Compound & Symmetry & System & Functional & Remark & Result & expt. \\
\hline
Ba3NiO4 & R-3c & -1.2% uniaxial strain along [11-20] & HSE & - & volume per atom 18.4 Å³/atom & - \\
orthorhombic BaYCuSe$_3$ (barium yttrium copper selenide) & Cmcm, No. 63 & (001)-plane biaxial strain: -1% & GGA-PBEsol & doubtful & total (electronic + ionic) dielectric constant 15.8 & - \\
Ca3NbN3 & Cmcm & - & r²SCAN & - & lowest Γ-point phonon frequency excluding acoustic modes (imaginary reported as negative) 32.96 cm⁻¹; isotropic average of the lattice thermal conductivity tensor at 300 K 6.312 W m-1 K-1; direction-averaged lattice contribution to the thermal conductivity at 300 K with every element isotopically pure 6.346 W m-1 K-1 & - \\
tetragonal FeMn$_4$ intermetallic & I4/m, No. 87 & pressurized to 8 GPa & GGA-PBEsol & - & volume per atom 10.2 Å³/atom & - \\
cubic BeZn$_3$S$_4$ (beryllium zinc sulfide) & P-43m, No. 215 & under uniaxial strain of -0.8% in the [001] direction & r²SCAN & - & total (electronic + ionic) dielectric constant 8.3 & - \\
Si3Ge2Sn & P3m1 & -0.8% uniaxial strain along [0001] & GFN1-xTB (tight binding) & - & ΔE vs. the undeformed cell 0.573 meV per atom; σ$_{uniaxial}$ (tensile > 0) -0.953 GPa & - \\
monoclinic La$_3$Bi$_6$SbAs$_2$ & C2/m, No. 12 & - & r²SCAN & - & cell parameter a 12.58 Å; b 6.619 Å; unit cell dimension c 8.491 Å; crystal density 9.200 g/cm³; mean distance to the closest neighbouring atom 3.244 Å; interaxial angle β in the conventional cell 97.55 ° & - \\
VMoP2 & P-3m1 & - & HSE & - & calculated band gap 0.00 eV & - \\
tetragonal ordered GaP$_{0.8}$Sb$_{0.2}$ & I-4, No. 82 & - & HSE & - & calculated band gap 2.02 eV & - \\
hexagonal ErPdSn intermetallic & P-62m, No. 189 & - & MS1 & - & DOS within ~0.2 eV of E$_F$ 1.813 states/eV per atom; spin polarisation of the electronic states near the Fermi level -81.04 %; largest atomic spin magnetic moment 2.800 μB & ErPdSn (Pnma): ordered moment = 9 μB (for Er, at 1.5 K) \\
tetragonal Fe$_3$SnAl$_2$ intermetallic & P4/mmm, No. 123 & keeping the Fe$_3$GaAl$_2$ lattice & PET-OMat-S (machine-learned potential) & without LO-TO splitting & top zone-centre optical mode 363 cm⁻¹ & - \\
rhombohedral ordered Cs$_{0.5}$K$_{0.5}$H & R3m, No. 160 & - & vdW-DF & - & formation energy from the elements -0.41 eV/atom & - \\
rhombohedral Bi$_2$Te$_3$ (bismuth telluride) & R3m, No. 160 & - & r2SCAN+rVV10 & doubtful: it includes the strain energy of another functional's geometry & formation energy from the elements -0.25 eV/atom & Bi2Te3 (R-3m): formation enthalpy = -79.1 kJ/mol (at 298 K, by electromotive force measurements) \\
BaCaZn2Ga2 & P-3m1 & - & PET-OMat-S (machine-learned potential) & - & bulk modulus B$_0$ 37 GPa & - \\
monoclinic Sr$_6$Ag$_3$AlSn$_2$ intermetallic & C2, No. 5 & - & sX-LDA & - & calculated band gap 0.00 eV & - \\
tetragonal MoTiAl$_2$ intermetallic & P4/mmm, No. 123 & - & optB88-vdW & - & DOS within ~0.2 eV of E$_F$ 0.637 states/eV per atom; ⟨v$_F$⟩ 3.829 10⁵ m/s & - \\